La2AuCu (space group Pm) was studied in AM05, where its average DOS within approximately ±0.2 eV of the Fermi level equals 0.875 states/eV per atom, its ⟨v_F⟩ equals 2.870 10⁵ m/s, its unscreened plasma energy averaged over polarisation directions equals 3.214 eV and its mean ρ_0 × λ over crystal directions equals 17.91 10⁻¹⁶ Ω m².

Within SevenNet-l3i5 (machine-learned potential), IrCoNi2Si2 (space group P4mm) (remark: without LO-TO splitting) is found to have a maximum zone-center phonon frequency (no LO-TO splitting) of 491 cm⁻¹.

YVO4 (yttrium orthovanadate) (space group I4_1/amd) was studied in GGA-PBEsol, where its lowest optical-branch frequency at the BZ center (negative for an imaginary mode) equals 87.88 cm⁻¹, its isotropic average of the lattice thermal conductivity tensor at 300 K equals 8.584 W/(m·K), its phonon thermal conductivity κ_ph in the plane normal to c at 300 K equals 7.561 W/(m·K), its lattice contribution to the c-axis thermal conductivity at 300 K equals 10.63 W/(m·K) and its κ_l,avg (300 K, no isotope scattering) equals 8.592 W/(m·K). As measured, YVO4 (I41/amd) has a thermal conductivity of 7 W/(m K) (single crystal, along a, undoped, approximate literature average), a thermal conductivity of 8.9 W/(m K) (in the basal plane, 295 K, quasi-one-dimensional flash method) and a thermal conductivity of 12.1 W/(m K) (along c, 295 K, quasi-one-dimensional flash method).

LiMg2AlSe4 (space group I-4) was studied in r2SCAN meta-GGA, where its static relative permittivity equals 6.8.

Within WC, CoBiTe (space group Pmn2_1) is found to have a theoretical electronic band gap of 0.00 eV.

Within mBEEF, AgAl4Si (space group I4_1/amd) (remark: doubtful: it includes the strain energy of another functional's geometry) is found to have a formation energy per atom of 0.03 eV atom⁻¹.

InGaAlN3 (space group Cm) ((010)-plane biaxial strain: +0.8%) was studied in GGA-PBEsol, where its strain energy per atom equals 1.566 meV/atom and its average in-plane stress (tensile positive) equals 2.901 GPa.

NbW4Mo (space group C2/m) was studied in MACE-MPA-0 (machine-learned potential), where its lowest optical-branch frequency at the BZ center (negative for an imaginary mode) equals 147.0 cm⁻¹.

GaSeCl (space group P2_1/m) was studied in SevenNet-0+D3(BJ) (machine-learned potential) (remark: doubtful: it relaxed to a cell whose proportions differ from the given one's by over 8%), where its formation energy per atom equals -0.92 eV atom⁻¹.

Within HSE06 hybrid DFT, Ti2AgAl3 (space group R-3m) is found to have a V/N of 16.3 Å³/atom.

Within HISS, YGaSe2 (space group Pm) is found to have a theoretical electronic band gap of 1.06 eV.

Within GGA-PBEsol, CrSi2 (space group P4/mmm) (remark: not the ground state) is found to have a magnetic moment per atom of 0.48 Bohr magnetons per atom.